Computed values

PbCo2Fe in Fm-3m; PET-OMat-S (machine-learned potential); formation energy from the elements: 0.3 eV/atom
Al5RhIr4 in P4/m; r2SCAN meta-GGA; room-temperature resistivity: 5 uOhm cm
ZnMoTiHf in P4mm; r2SCAN meta-GGA; room-temperature resistivity: 33 uOhm cm
Al5P3Sb2 in R3m, -4.5% biaxial strain in the (10-10) plane; PET-OMat-S (machine-learned potential); minimum optical phonon frequency ω_min at the Γ point (imaginary modes negative): 27.94 1/cm
LaMgNO in P4/mmm; vdW-DF3-opt1; minimum optical phonon frequency ω_min at the Γ point (imaginary modes negative): -235.3 1/cm
PtV3B4 in Pmmm; DFT (PBEsol) (remark: without LO-TO splitting); highest Γ-point phonon frequency: 888 1/cm
TaRhBa2O6 in Fm-3m; rSCAN; theoretical E_g (direct): 1.451 eV
GaAg2Ti in P6_3/mmc; HSE06 hybrid DFT; theoretical VBM–CBM gap: 0.0 eV
In3Pd2 in P-3m1; optB88-vdW; minimum optical phonon frequency ω_min at the Γ point (imaginary modes negative): 77.95 1/cm
Sn2Zn2CaSr in P3m1; r2SCAN meta-GGA (remark: doubtful: it relaxed to a cell whose proportions differ from the given one's by over 8%); volume per atom: 27 Å3/atom
Al4InP4Sb in R3m, uniaxially strained by -3% along [11-20]; r2SCAN meta-GGA; strain-induced change in total energy: 7.762 meV atom⁻¹; uniaxial stress (+ tensile, − compressive): -3.627 GPa
MgZnSn2As4 in I-4, -1% biaxial strain in the (100) plane; LC-ωPBE; theoretical VBM–CBM gap: 5.5 eV
ZnCs4Sb2 in R-3m, constrained to the Fr4ZnSb2 lattice; r2SCAN meta-GGA (remark: without LO-TO splitting); highest Γ-point phonon frequency: 274 1/cm
BeCaGe in F-43m; DFT (PBEsol); total (electronic + ionic) dielectric constant: 16
MoV3 in Cmcm; DFT (PBEsol); Debye temperature from elastic constants: 349.7 K
ZnPt2Y in I4/mmm; HSE06 hybrid DFT; DOS within ~0.2 eV of E_F: 0.271 states/eV per atom; mean Fermi speed: 8.437 10⁵ m/s
TaSbO5 in P4/nmm; HSE06 hybrid DFT; theoretical VBM–CBM gap: 4.2 eV
FeN2 in Pnnm; PBEsol+SOC; net magnetic moment μ: 0.0 Bohr magnetons per atom
Pt2TiS2Se4 in Cm; optB88-vdW (remark: doubtful: the gap is so narrow that the bands may be inverted); electron effective mass m*: 0.45 m_0
NaGaO2 (sodium metagallate) in R-3m, (0001) plane strained biaxially by +3%; DFT (PBEsol); total (electronic + ionic) dielectric constant: 13
monoclinic aluminium niobate in C2/m; r2SCAN meta-GGA; lattice parameter a: 12.13 Å; b: 3.764 Å; c-axis length: 6.481 Å; theoretical density: 4.334 g/cm³; average distance from each atom to its closest neighbor: 1.858 Å; β (conventional cell): 107.8 °; vs experiment: a = 12.156, b = 3.735, c = 6.489 Å (X-ray powder diffraction, on the paper's own axes)
Na5H4Cl in Immm; SOGGA; polycrystalline shear modulus in the Voigt-Reuss-Hill approximation: 17.19 GPa; Young's modulus (Voigt–Reuss–Hill average): 41.66 GPa; Poisson's ratio (Voigt–Reuss–Hill average): 0.212; polycrystalline P-wave velocity: 5.404 km s⁻¹; polycrystalline transverse sound velocity: 3.267 km s⁻¹
ZnCoPtZr in I-4m2; DFT (PBEsol); DOS within ~0.2 eV of E_F: 0.449 states/eV per atom; mean Fermi speed: 3.970 10⁵ m/s; spin polarization around the Fermi energy: 32.76 %; polycrystalline shear modulus in the Voigt-Reuss-Hill approximation: 44.25 GPa; Young's modulus (Voigt–Reuss–Hill average): 122.5 GPa; elastic stiffness coefficient c11: 203.8 GPa
Mg6GeO8 in Fm-3m; WC; electron effective mass m*: 0.36 m_0